cubic Fe₂GeO₄ [Fd3̄m, #227], -1% biaxial strain in the (111) plane by GGA-PBEsol -> density of states within about 0.4 eV of the Fermi level 0.455 states/eV per atom, spin polarisation near the Fermi level -98.95 %, largest spin moment on one atom 3.582 μB, energy relative to the unstrained cell 1.441 meV/atom, mean in-plane stress, positive in tension -2.099 GPa [measured: Fe2GeO4 (Fd-3m): ordered moment = 3 μB (for Fe, give or take 0.1, in a non-coplanar order with six propagation vectors, by neutron diffraction, on a single crystal)]
monoclinic C₃N₂Ti₆ [C2/m, #12], -3% biaxial strain in the (010) plane by WC -> density of states within about 0.4 eV of the Fermi level 0.342 states/eV per atom
tetragonal Al₃MnNi₂ [P4/mmm, #123] by DFT-LDA -> density of states within about 0.4 eV of the Fermi level 0.481 states/eV per atom, largest spin moment on one atom 2.212 μB
monoclinic Pb₃Si₅Y₄ [C2, #5] by r2SCAN+SOC -> density of states within about 0.4 eV of the Fermi level 0.412 states/eV per atom
tetragonal IrRu₂Ti₃ [P4/mmm, #123] by OFR2 -> density of states within about 0.4 eV of the Fermi level 0.776 states/eV per atom
tetragonal AuCuIn₈Ni₂ [P422, #89], +0.75% shear strain between [001] and [110] by GGA-PBEsol -> density of states within about 0.4 eV of the Fermi level 0.421 states/eV per atom, energy relative to the unstrained cell 0.059 meV/atom, shear stress 0.121 GPa
orthorhombic Al₅Mn₃ [Cmmm, #65] by optB88-vdW -> density of states within about 0.4 eV of the Fermi level 0.547 states/eV per atom, largest spin moment on one atom 2.398 μB
TiNb2AlC2 [P63/mmc], +1.12% shear strain between [1-100] and [0001] by GGA-PBEsol -> density of states within about 0.4 eV of the Fermi level 0.302 states/eV per atom, energy relative to the unstrained cell 0.796 meV/atom, shear stress 1.784 GPa